| crystal | space group | case | method | result | observed |
|---|---|---|---|---|---|
| CaYCo2N2 | P-4m2 | - | r2SCAN | maximum magnetic moment on an individual atom 1.57 μ_B; magnetic polarization J 0.40 T; magnitude of the spin polarisation P at the Fermi energy 98 %; energy advantage of parallel spin alignment over the best alternative arrangement 35 meV per magnetic atom | - |
| ZnNiSb2O5 | P1 | - | r2SCAN+U+rVV10 | mean atomic volume 13.9 A^3/atom | - |
| Cu6In | P3m1 | - | r2SCAN | ΔHf 0.00 eV atom⁻¹ | - |
| PbScF7 | P-1 | - | r2SCAN | mean atomic volume 13.8 A^3/atom | - |
| AlPO4 | Fddd | - | r2SCAN | mean atomic volume 20.8 A^3/atom | AlPO4 (P3121): volume 12.89 Å³/atom (diffraction) |
| ThGaSi | P-4m2 | - | r2SCAN | mean atomic volume 21.4 A^3/atom | - |
| Rb2CuPd2S4 | Pm | - | r2SCAN+rVV10 | modulus of rigidity (G) 11 GPa; tensile modulus 30 GPa | - |
| Mn2InTiTe5 | Cmcm | - | r2SCAN+rVV10 | mean atomic volume 26.6 A^3/atom | - |
| YInW2N6 | P21/c | spin-paired calculation | r2SCAN | mean atomic volume 14.6 A^3/atom | - |
| Mg5CrAs4 | R3m | - | r2SCAN+rVV10 | ρ_calc 3.86 g/cm³; ΔE vs. competing phases 75 meV atom⁻¹; cohesive energy 3.14 eV atom⁻¹; total density of states (TDOS) at EF 0.09 per eV per atom | - |
| V2Fe3RuBeSi | Pmm2 | - | r2SCAN | mean atomic volume 11.0 A^3/atom | - |
| Th2TiNbSb2 | Immm | - | r2SCAN | maximum magnetic moment on an individual atom 0.43 μ_B; magnetic polarization J 0.02 T; magnitude of the spin polarisation P at the Fermi energy 4 % | - |
| nitronium nitrate (N2O5) | - | - | r2SCAN+rVV10 | mean atomic volume 11.3 A^3/atom | volume 11.89 Å³/atom (diffraction) |
| PbSn2 | C2/m | (10-1)-oriented surface | r2SCAN | surface energy 0.57 J m-2 | - |
| Co2ZnAl | Fm-3m | double counting: fixed, kelvin: 600 | PBEsol+DMFT at 600 K with a fixed double counting, paramagnetic | PM-state E_gap (DMFT) 0.0 eV; DMFT quasiparticle mass enhancement m*/mb 1.50; DMFT Sommerfeld coefficient Cel/T per formula unit 6.2 mJ/(mol K²); largest long-lived local moment along one axis in paramagnetic DMFT 0.20 μ_B; max. local √⟨m_z²⟩ (DMFT) 1.34 μ_B | - |
| Co6RhPt | Fm-3m | - | r2SCAN | modulus of rigidity (G) 102 GPa; tensile modulus 263 GPa | - |
| Y3O4 | Pnma | - | r2SCAN | maximum magnetic moment on an individual atom 0.12 μ_B; magnetic polarization J 0.00 T; energy advantage of parallel spin alignment over the best alternative arrangement -20 meV per magnetic atom | - |
| Mn4GeSe2 | P-3m1 | - | r2SCAN | net spin moment 0.00 μB/atom | - |
| MgAlVO4 | Imma | (001)-oriented surface | r2SCAN | surface energy 1.37 J m-2 | - |
| LaGaTcO5 | Pbam | - | r2SCAN | ΔHf -2.54 eV atom⁻¹ | - |
| LiNbO3-type NiTiO3 | - | (10-14)-oriented surface | r2SCAN+U | surface energy 1.53 J m-2 | - |
| TiMnGe | P-62m | - | r2SCAN | net spin moment 0.86 μB/atom | - |
| LiMgSc5V2N8 | P3m1 | - | r2SCAN | ΔHf -1.66 eV atom⁻¹ | - |
| Al2SnTe | I-42d | - | r2SCAN+rVV10 | mean atomic volume 30.0 A^3/atom | - |